Calculated properties

Task: estimate the PET-OMat-S (machine-learned potential) result for Ca<sub>3</sub>CTe [Pm-3m, #221].
Answer: V/N 25 Å³ per atom

Q: What does LAK give for GaC [P6<sub>3</sub>/mmc, #194] (in the unit cell of NbC)?
A: The DOS near E<sub>F</sub> (about ±0.2 eV) is 0.447 states/eV per atom and the Fermi-surface average of v<sub>F</sub> is 6.423 10⁵ m/s.

Q: What does PBEsol give for InCs<sub>2</sub>SbBr<sub>6</sub> [Fm-3m, #225] (-1% (111) biaxial strain)?
A: The total energy per atom referenced to zero strain is 0.429 meV atom⁻¹ and the average of the two in-plane principal stresses (tension taken as positive) is -0.172 GPa.

Q: What does PBE give for tetragonal Ba2HfMnO6 [P4/mmm] (remark: not the ground state)?
A: The DOS at the Fermi level is 0.124 states/eV per atom, the DOS spin polarization near E<sub>F</sub> is 99.99 % and the maximum atom-resolved spin moment is 2.465 μ_B.

Task: estimate the MACE-MPA-0 (machine-learned potential) result for YGdO3 [P3m1].
Answer: V/N 14 Å³ per atom

Q: What does LAK give for Hf<sub>6</sub>CN<sub>5</sub> [P-3m1, #164]?
A: The computed band-gap energy is 0.0 eV.

Q: What does PBEsol give for Nb<sub>3</sub>Ta<sub>2</sub>C<sub>5</sub> [C2/m, #12]?
A: The ΔH<sub>f</sub> is -0.7 eV/atom.

Q: What does PBEsol give for MgPbSSe [P4/mmm, #123]?
A: The ΔH<sub>f</sub> is -0.8 eV/atom.

Q: What does PBE give for SiSn [P-3m1, #164]?
A: The ΔH<sub>f</sub> is 0.3 eV/atom.

Task: estimate the RPBE result for TiGe [F-43m, #216] (remark: doubtful: the cell is unstable against strain in DFT).
Answer: single-crystal elastic constant C44 -4.81 GPa

In the lab, ZnSiAs2 (I-42d) shows a density of 4.7 g/cm³ (chalcopyrite) and a = 5.61, c = 10.88 Å (chalcopyrite, 298 K).
Q: What does PBEsol give for chalcopyrite ZnSiAs2 [I-42d]?
A: The density ρ is 4.721 g cm⁻³, the average nearest-neighbor distance ⟨d<sub>NN</sub>⟩ is 2.388 angstrom, the lattice constant a is 5.596 angstrom, the cell length c is 10.93 angstrom and the average distance from the Si site to its 4 nearest neighbors is 2.371 angstrom.

In experiments on Al2ZnO4 (Fd-3m), the highest zone-centre phonon is 758 cm⁻¹ (single crystal, Raman).
Q: What does MACE-MPA-0 (machine-learned potential) give for gahnite (Al<sub>2</sub>ZnO<sub>4</sub>) (remark: without LO-TO splitting)?
A: The highest-frequency Γ mode without LO–TO splitting is 721 cm^-1.